Simulation summary

cobalt manganese oxide (Co$_{3}$MnO$_{4}$) [No. 139] / r2SCAN+U / total magnetic moment per atom: 0.00 μ_B/atom
palladium silicide (Pd$_{2}$Si) [No. 189], wavelength: 633, thickness: 10 / r2SCAN, from the optical spectrum / plasma frequency of the Drude term: 4.51 eV; vs measured: plasma energy = 2.8 eV (Drude fit to optical constants)
double perovskite Ba$_{2}$YBiO$_{6}$ / r²SCAN / m$_{e}$*: 0.51 m_e
CaNiAsH2 [Immm] / r²SCAN / calculated density: 4.71 g/cc / E$_{hull}$ (compound itself excluded from the hull): 90 meV atom⁻¹ / E$_{coh}$ per atom: 3.38 eV atom⁻¹ / Fermi-level density of states: 0.29 per eV per atom
Tc6CoGe [P-6m2] / GGA-PBEsol / ω$_{ln}$: 16.8 meV / London magnetic penetration depth of the defect-free crystal: 66 nm / coherence length ξ of the defect-free superconductor: 35 nm / superconducting gap anisotropy on the Fermi surface: 61 % / twice the first moment of the Eliashberg function α²F(ω): 302 meV² / μ₀H_c(0 K): 109 mT
Na4Al3Si3O12Cl [P-43n] / r²SCAN / calculated density: 2.31 g/cc / E$_{hull}$ (compound itself excluded from the hull): -20 meV atom⁻¹ / E$_{coh}$ per atom: 5.72 eV atom⁻¹; vs measured: density = 2.3 g/cm³ (sodalite, natural mineral)
B1 N1 Sc2 [No. 63] / PBEsol, at 300 K with vibrations / mean atomic volume at T = 300 K from the PBEsol functional with lattice vibrations: 12.24 A^3/atom
Bi1 C1 F1 O3 [No. 38] / HSE / E$_{f}$: -1.60 eV atom⁻¹
intermetallic Li$_{2}$ZnIn$_{2}$ [No. 83] / r²SCAN / E$_{f}$: -0.21 eV atom⁻¹
TaNbS8 [Cc] / r²SCAN / m*$_{DOS}$,e: 1.54 m_e / minimum directional electron effective mass: 0.36 m_e / m*$_{e}$ along the heaviest axis: 7.48 m_e / energy separation to the next conduction band at the CBM: 0.26 eV / m*$_{DOS}$,h: 3.65 m_e / m$_{h}$* along the lightest direction: 0.33 m_e
Br1 I1 Pd1 Te1 [No. 2] / r2SCAN, of the electrons alone, at long wavelengths / refractive index anisotropy (Δn): 1.222 / refr. index: 3.626
zirconium diphosphide (ZrP$_{2}$) [No. 62] / r2SCAN+rVV10 / total magnetic moment per atom: 0.00 μ_B/atom
CdTiO3 [Pna21] / r²SCAN / max. k_t²: 32.9 % / piezoelectric charge coefficient d$_{33}$ along the direction of its maximum: 49.6 pC/N / e$_{33}$,max: 8.15 C m⁻² / highest e$_{31}$,f of a substrate-clamped film: 3.67 C m⁻² / maximum longitudinal piezoelectric voltage coefficient: 48.9 mV m/N / maximum energy harvesting figure of merit e$_{31}$,f²/ε: 14.3 GPa
magnesium nickel hydride (Mg$_{2}$NiH$_{4}$) [No. 88] / r²SCAN / cell volume per atom: 11.3 A^3/atom; vs measured: Mg2NiH4 (C2/m): volume = 9.81 Å³/atom (diffraction)
AgC4N3 [P21/m] / r2SCAN+D4 / total magnetic moment per atom: 0.00 μ_B/atom
holmium technetium boride (HoTcB$_{2}$) [No. 62] / a learned potential, quasi-harmonic to first order, on a structure that the potential relaxed and DFT didn't / average linear thermal expansion coefficient at 300 K (machine-learning potential): 6.1 ppm/°C / mean linear thermal expansion coefficient from 300 to 1000 K predicted by a machine-learning potential: 7.2 ppm/°C / average Grüneisen parameter at 300 K from a machine-learning potential: 1.40 / thermal pressure coefficient at 300 K from a machine-learning potential: 3.60 MPa/K / MLIP-predicted coefficient of thermal expansion α$_{a}$ at 300 K: 6.5 ppm/°C / α$_{b}$ (300 K, MLIP): 6.0 ppm/°C
calcium yttrium copper silicide (Ca$_{3}$Y$_{6}$Cu$_{5}$Si$_{5}$) [No. 38] / r²SCAN / calculated density: 4.41 g/cc / E$_{hull}$ (compound itself excluded from the hull): 53 meV atom⁻¹ / E$_{coh}$ per atom: 4.42 eV atom⁻¹ / Fermi-level density of states: 0.50 per eV per atom
LuNiSi2P [Cmmm] / r²SCAN / total magnetic moment per atom: 0.00 μ_B/atom
Th2PaPt4 [I-42d] / r²SCAN / E$_{f}$: -1.18 eV atom⁻¹
gold rhenium oxide (AuReO$_{4}$) [No. 63] / r²SCAN / ⟨ħω_LO⟩: 54 meV / high-frequency dielectric constant ε$_{∞}$ used in the polaron model: 3.99 / zero-frequency permittivity ε(0) used in polaron modelling: 4.9
Mg6SbPN2 [I4/mmm] / r²SCAN / clamped-ion dielectric permittivity ε(∞): 9.00 / lowest zone-centre optical mode frequency: 76 1/cm / wavenumber of the highest vibrational mode at the Brillouin zone center with TO–LO splitting: 585 1/cm / average polar-mode frequency ⟨ω⟩: 140 1/cm
ScMoC2 [P63/mmc] / r²SCAN / calculated density: 6.18 g/cc / E$_{coh}$ per atom: 6.68 eV atom⁻¹ / Fermi-level density of states: 0.699 per eV per atom
SrZnGe [P63/mmc] / r²SCAN / E$_{f}$: -0.63 eV atom⁻¹
CdZnSi2O6 [C2/c] / r²SCAN / calculated density: 4.89 g/cc / E$_{hull}$ (compound itself excluded from the hull): 20 meV atom⁻¹ / E$_{coh}$ per atom: 5.30 eV atom⁻¹